We ran HSE06@PBE on BAlP2 (space group R3m) and found that its calculated band gap is 1.17 eV. As measured, CTa2 (P-3m1) has a volume of 13.77 Å³/atom (293 K, diffraction). We ran r2SCAN on α-CTa2 and found that its volume is 13.8 Å^3/atom. When NbTaMo2 (space group Fm-3m) is calculated with PBE, the electronic DOS in a window of about ±0.2 eV centered on the Fermi energy is 0.622 states/eV per atom and the mean Fermi speed is 7.574 10⁵ m/s. When ordered Ga0.5Al1.5O3 (space group R3) is calculated with PBE, the directional harmonic mean hole mass ⟨1/m_h*⟩⁻¹ is 1.826 m0. When Sr3ZrTiRuO9 (space group P3m1) (uniaxial ε_[0001] = -2.4%, ε_⊥ = 0) is calculated with PBEsol, the maximum atom-resolved spin moment is 1.015 μ_B, the total energy per atom referenced to zero strain is 6.620 meV/atom and the tension-positive uniaxial stress is -7.213 GPa. When In2PI (space group R3m) (1 GPa) is calculated with PBE+D3, the directional harmonic mean hole mass ⟨1/m_h*⟩⁻¹ is 0.410 m0. We ran LAK on MgSnO2 (space group P21/m) and found that its directional harmonic mean hole mass ⟨1/m_h*⟩⁻¹ is 1.500 m0. Measurements on Cd0.5Zn0.5Se (alloy, F-43m) find a band gap of 2.1 eV (experimental value quoted from Adachi's 2009 compilation). We ran PBE+D3 on ordered Cd0.5Zn0.5Se (space group P3m1) and found that its calculated band gap is 0.68 eV. Experiment gives Si (phase not stated) at ambient pressure a hole mass of 0.16 m_e (smallest effective mass). We ran GLLB-SC on silicon clathrate VIII (2 GPa) and found that its directional harmonic mean hole mass ⟨1/m_h*⟩⁻¹ is 0.428 m0. When Ga6AlSb7 (space group R3) is calculated with SevenNet-l3i5 (machine-learned potential) (remark: without LO-TO splitting), the maximum zone-center phonon frequency (no LO-TO splitting) is 261 cm⁻¹. We ran HSE06@PBE on a two-dimensional crystal of gallium selenide (uniaxial strain ε_xx = +1.5%, x ∥ shortest lattice vector) and found that its calculated E_g (direct) is 2.743 eV. Experiment gives W (Im-3m) a volume of 15.85 Å³/atom (298 K, diffraction). When tungsten is calculated with PBE, the volume is 16.2 Å^3/atom.